Calculated properties

Formula	Space group	Case	Functional	Remark	Result	measured
ScGa2Al3N6	C2/m	-	PBE	-	B_0 224 GPa	-
Ta3Mo	Fm-3m	-	PBEsol	-	density of electronic states g(E) within roughly 0.4 eV on either side of the Fermi level 1.021 states/eV per atom; Drude ħω_p (rms average over x, y and z) 8.463 eV; direction-averaged ρλ 4.915 10⁻¹⁶ Ω m²; mixing energy relative to Mo and Ta in the Im-3m structure -69.81 meV per atom	-
TiTaAl4	Amm2	(010) surface plane, d_slab = 7.7 Å	r2SCAN	doubtful: it includes the strain energy of another functional's geometry	surface energy σ 1.92 J m⁻²	-
BiTeCl	P63mc	freestanding sheet, 1-layer slab	LDA	-	computed bandgap energy 1.78 eV	bulk BiTeCl (polar hexagonal layered, P63mc): band gap 0.7 eV (optical spectroscopy)
FeCl3	P312	freestanding sheet, 1-layer slab	rev-vdW-DF2	-	mean nearest-neighbor separation 2.388 Å; thickness between the outermost atoms 2.753 Å; unit cell dimension a 6.049 Å	-
B1 SrTe	-	(110) surface plane, d_slab = 4.8 Å	PBE	-	electron affinity 2.41 eV	SrTe (Fm-3m): electron affinity 2.4 eV (temperature dependence of conductivity and thermionic emission)
V2SnPtS4Se4	-	freestanding sheet	PET-OMat-S (machine-learned potential)	doubtful: the cell and its end members may not have kept one structure	alloy formation energy referenced to the corresponding VSnS2Se2 and VPtS2Se2 sheets 6.636 meV per atom	-
layered hexagonal AlN	P63/mmc	(0001) surface, 10.5 Å film	LDA	-	valence band maximum below the vacuum level 5.67 eV	AlN (P63mc): ionisation energy 9.5 eV (air-exposed epitaxial film, unchanged after sputter and anneal, synchrotron ARUPS)